LDA gives the (101̄0) wurtzite lithium chloride surface (10.2 Å film) an electron affinity of 2.19 eV. r2SCAN gives an O_N center (site 5 of 5) in Sc₃InAlN₅ (space group R3m) (20% O) a calculated widest gap near the Fermi level of 0.484 eV and a calculated gap between filled and empty levels of 0.000 eV. PW91 predicts that the (112̄0) PbSiC₂ surface (space group P3m1) (6.8 Å film) (remark: doubtful: the gap is so narrow that the bands may be crossed or inverted) has a calculated smallest direct gap of 0.341 eV. LAK gives the (010) Al₃PAs₂ surface (space group Imm2) (18.0 Å film) an ionization energy of 5.79 eV. r2SCAN predicts that Hf₂Zr₂CN₃ (space group R3̄m) has a density of states within about 0.4 eV of the Fermi level of 0.272 states/eV per atom. PBE predicts that a Zn_Ru center in RuCoAl₂ (space group Fm3̄m) (1 in 8) (remark: doubtful) has a substitution energy of 1.03 eV. r2SCAN predicts that Sb substituting for Si in MoSiAs (space group P4/nmm) (1 in 8) has a substitution energy of 2.38 eV. When NiSi (Pnma) is measured, the work function is 4.82 eV. r²SCAN+rVV10 gives the (010) nickel monosilicide surface (space group Pmmn) (11.4 Å film) a work function of 5.06 eV. r2SCAN predicts that the (100) titanium monosilicide surface (space group Cmmm) (7.2 Å film) (remark: doubtful: it includes the strain energy of another functional's geometry) has a surface energy of 1.53 J/m2. PBEsol predicts that an As_Si center (next to 2 Ge and 2 Si) in ordered Si₀.₇₅Ge₀.₂₅ (space group P4̄m2) (1 in 24) has a lattice constant a of 3.885 Å, a lattice constant c of 5.509 Å, a mean distance from the doped site to its 4 nearest neighbours of 2.461 Å and a change in volume per atom of 0.123 %. Measurements on the (110) surface of GaAs (F-43m) find an electron affinity of 4.07 eV (single crystal, (110) face, photoelectric threshold minus gap). RPBE predicts that the (110) gallium arsenide surface (18.1 Å film) has an electron affinity of 3.90 eV. PBE gives a neutral V_Ta center in tantalum disilicide (space group P3₂12) (27-atom cell) a density of states within about 0.4 eV of the Fermi level of 0.298 states/eV per atom. Experiment gives GaAl2N3 (alloy, P63mc) a band gap of 4.87 eV (film, optical transmittance and reflectance). HSE06@PBE gives GaAl2N3 (space group P-3m1) a calculated smallest direct gap of 5.482 eV. r2SCAN gives the (001) BaNi₂As₂ surface (space group C2/m) (3.9 Å film) (remark: doubtful: it includes the strain energy of another functional's geometry) a surface energy of 0.69 J/m2. As measured, bulk In3PAs2 (alloy, F-43m) has a band gap of 0.7 eV (0 K, transmission edge and photoluminescence). HSEsol gives the (110) In₃PAs₂ surface (space group C222₁) (5.7 Å film) a calculated band gap of 1.68 eV. WC gives Ba2TaSnO6 (space group Fm-3m) (remark: doubtful: the cell and its end members may not have kept one structure) an energy of mixing from BaSnO3 and BaTaO3 in the Pm-3m structure of 24.14 meV/atom.